How well do first-principles methods describe Ba3BPO7 (P63mc)?

Lattice constant c
- calculated, r²SCAN: 14.7 Å
- expt.: 14.755 Å

Lattice constant a
- calculated, r²SCAN: 5.521 Å
- expt.: 5.49 Å

Density
- calculated, r²SCAN: 4.83 g/cm³
- expt.: 4.883 g/cm³ (hexagonal, calculated from X-ray cell)